crystal	symmetry	system	method	remark	result	lab value
Bi<sub>2</sub>SeTe<sub>2</sub>	-	sheet, bilayer, one layer rotated by 180°, Te directly above Te	PBE+D3(BJ)	-	theoretical minimum direct energy gap 0.631 eV	-
MoSTe	-	sheet, bilayer, parallel stacking, S above a hollow site	PBE+D3(BJ)	-	bilayer binding energy 0.551 J m-2	-
ScHgInC<sub>2</sub>	P-4m2, #115	-	LDA (VWN)	doubtful: the gap is so narrow that the bands may be crossed or inverted	theoretical band gap 0.05 eV	-
Bi<sub>2</sub>Te<sub>3</sub>	-	sheet	HSE06@PBE	-	electron affinity (EA) 4.09 eV	-
Ag	-	-	PW91	-	Drude plasma energy ħω_p averaged over directions 9.092 eV; direction-averaged ρλ 8.689 10⁻¹⁶ Ω m²	plasma energy 9 eV
WAlB MAB phase	-	-	DFT-PBE	-	formation energy from the elements -0.30 eV atom⁻¹	-
face-centered cubic Pb	-	-	DFT-PBEsol	-	volume per atom 30.1 Å3/atom	volume 30.33 Å³/atom (diffraction)
NaLiAl<sub>2</sub>S<sub>4</sub>	P3m1, #156	2/2 SL	SevenNet-l3i5 (machine-learned potential)	-	formation energy from the elements -1.06 eV atom⁻¹	-